First-principles data

Al1 Ga2 N4 Sc1 (space group P4̄m2)
functional: r2SCAN
hole mass (harmonic mean over directions): 0.897 m_e

ordered In₀.₂₅Ga₀.₇₅P (space group P4̄m2)
functional: rSCAN
hole mass (harmonic mean over directions): 0.233 m_e

cubic Rb₂S, under biaxial strain of -0.8% in the (001) plane
functional: PBE+D3(BJ)
remark: doubtful
hole mass (harmonic mean over directions): 3.771 m_e

B3P2N (space group Imm2)
functional: GFN1-xTB (tight binding)
hole mass (harmonic mean over directions): 0.318 m_e
shear modulus (Hill average): 169.3 GPa
Young's modulus (Hill average): 399.4 GPa
highest zone-centre vibration of the computed cell: 914.0 cm⁻¹
energy of mixing from BP and BN in the F-43m structure: 272.1 meV/atom
Poisson's ratio (Hill average): 0.180

Bi2 O2 Se1 (space group I4/mmm), +2.25% (001) biaxial strain, out-of-plane dimension fixed
functional: PBE+D4
remark: doubtful: the gap is so narrow that the bands may be inverted
hole mass (harmonic mean over directions): 0.475 m_e
experiment: unstrained Bi2 O2 Se1 (I4/mmm): hole mass = 2.41 m_e (single crystal, longitudinal, ARPES)

Mg2 N2 Pb1 (space group P3̄m1), in the unit cell of CaMg₂N₂
functional: r2SCAN
remark: doubtful: the gap is so narrow that the bands may be inverted
hole mass (harmonic mean over directions): 0.202 m_e

SnSiO4 (space group I-4)
functional: PBEsol
remark: doubtful
hole mass (harmonic mean over directions): 4.486 m_e

ordered Sc₀.₅Al₀.₅N (space group P4̄m2), in the unit cell of GaAlN₂
functional: PBEsol
hole mass (harmonic mean over directions): 1.636 m_e

Ba1 Mg2 P2 (space group P3̄m1)
functional: mBJ
hole mass (harmonic mean over directions): 0.451 m_e

CsZnPS4 (space group I-4)
functional: PBEsol
remark: doubtful
hole mass (harmonic mean over directions): 1.342 m_e

HfSn3O8 (space group Immm)
functional: r2SCAN+rVV10
hole mass (harmonic mean over directions): 1.571 m_e

LiF (space group Fm-3m)
functional: WC
remark: doubtful
hole mass (harmonic mean over directions): 2.321 m_e